When Ti3VGa2N2 (space group P3m1) is calculated with LDA (remark: doubtful: it includes the strain energy of another functional's geometry), the formation energy is -1.33 eV atom⁻¹.
When 2H-NbSe2 (space group P63/mmc) (+1.5% biaxial strain in the (0001) plane) is calculated with HSE06+D3(BJ), the computed energy gap is 0.00 eV. In experiments on unstrained NbSe2 (P63/mmc), the band gap is 0 eV (a metal, no gap).
When wurtzite zinc sulfide (space group No. 186) (+2% isotropic strain within the (10-10) plane) is calculated with vdW-DF-cx, the average volume per atom is 20.4 A^3/atom. In experiments on unstrained ZnS (P63mc), the volume is 19.81 Å³/atom (diffraction).
We ran rVV10 on PN2Cl5 (space group No. 1) and found that its computed energy gap is 2.37 eV.
We ran PBEsol+SOC on NbRuGe (space group P-6m2) and found that its N(E) within ~0.2 eV of EF is 0.510 states/eV per atom and its mean magnitude of the group velocity on the Fermi surface is 5.539 10⁵ m/s.
We ran GGA-PBEsol on Hf2CAs (space group No. 194) and found that its lowest optical-branch frequency at the BZ center (negative for an imaginary mode) is 77.46 cm⁻¹, its e-ph resistivity at room temperature (I ∥ ab) is 35.60 micro-ohm cm, its phonon-limited electrical resistivity ρc at room temperature is 54.79 micro-ohm cm, its electron-phonon coupling strength λ is 0.710 and its electron mean free path at room temperature is 3.386 nm.
We ran PET-OMAD-S (machine-learned potential) on Al6PAs5 (space group No. 21) and found that its bulk modulus B is 70 GPa.
When MgHg3ZnTe5 (space group R3m) is calculated with HSE06, the computed direct band gap is 0.520 eV and the harmonic mean of the directional hole effective masses is 0.126 m₀.
When AuSi (space group No. 71) is calculated with AM05, the computed energy gap is 0.00 eV.
We ran r²SCAN on LiBaBi (space group P4/nmm) (remark: doubtful) and found that its CBM effective mass is 0.57 m₀.
We ran HSE06 on La2GaNiO6 (space group R-3) and found that its formation energy is -2.53 eV atom⁻¹.
We ran r²SCAN on Nb2FeNiSn2 (space group I-42d) and found that its theoretical density is 8.466 g/cm^3, its nearest-neighbor distance averaged over all atoms is 2.548 Å, its unit-cell edge length a is 5.955 Å, its c-axis length is 11.90 Å and its average of the 8 shortest interatomic distances from the Fe site is 2.566 Å.